## W₂MoS₃Se₃ [#8], +1.6% biaxial strain parallel to (001)
PBE+D3(BJ) results
volume: 19 Å³ per atom

## BaMgS2 [R-3m]
PBEsol results
bulk modulus: 58 GPa

## SnGe5N8 [Pm], -1.2% biaxial strain in the (001) plane
PBEsol results
longest distance from N to its first shell of neighbours: 2.033 Å
strain normal to the (001) plane: 0.832 %

## Si₃Ge₃N₈ [#9], under +3.6% shear between [001] and [010]
PBEsol results
computed band gap: 3.4 eV

## Cd₃Zn₃S₄Se₂ [#156]
HSE06@PBE results
computed smallest direct gap: 1.525 eV

## cubic CdS [#216], uniaxial [001] strain of +1%
PBE+D3 results
volume: 26 Å³ per atom
experiment: unstrained CdS (F-43m): volume 24.81 Å³/atom (diffraction)

## IrCuAl₂ [#65]
LDA results
density of states within about 0.4 eV of the Fermi level: 0.385 states/eV per atom

## BaPbTi2O6 [Amm2]
WC results
volume: 13 Å³ per atom

## InGaAl2O6 [Cm]
PW91 results
remark: doubtful: it includes the strain energy of another functional's geometry
formation energy: -2.2 eV per atom

## LuScSi2O7 [C2], +3.6% biaxial strain in the (100) plane, other dimensions held
r2SCAN results
electron effective mass: 2.61 electron masses

## PtHgO2 [P21/c], +2% uniaxial strain along [010]
PBEsol results
volume: 15 Å³ per atom

## Co₂N₃ [#164]
PBE results
magnetic moment: 0.1 μB per atom